Computed values

Crystal  Space group  Case  Theory  Remark  top zone-centre optical mode [1/cm]  experiment
GeSi₂  #164  -1% isotropic strain within the (0001) plane  Tersoff (force field)  without LO-TO splitting  524  -
O₅TiW  #31  -  PET-OMAD-S (machine-learned potential)  without LO-TO splitting  976  -
SiGe  Amm2  +2.4% biaxial strain in the (100) plane  LDA  without LO-TO splitting  448  Si0.5Ge0.5 (diamond-type random alloy, Fd-3m): highest zone-centre phonon = 490 cm⁻¹ (film, 300 K, Raman scattering)
InLiO  #123  +3% isotropic strain within the (110) plane  PET-OMAD-S (machine-learned potential)  without LO-TO splitting  401  -
GeSi₇  #146  -  LDA  without LO-TO splitting  455  -
WTiO4  I-4m2  -1% biaxial strain in the (001) plane  PET-MAD-S 1.6 (machine-learned potential)  without LO-TO splitting  665  -
rock-salt OZn  -  -1% [110] uniaxial strain  PBEsol  without LO-TO splitting  252  OZn (P63mc): highest zone-centre phonon = 552 cm⁻¹ (the silent B1 mode, at 10 K, by inelastic neutron scattering, on a single crystal)
Ga5AlAs5P  P3m1  -  GFN1-xTB (tight binding)  without LO-TO splitting  331  -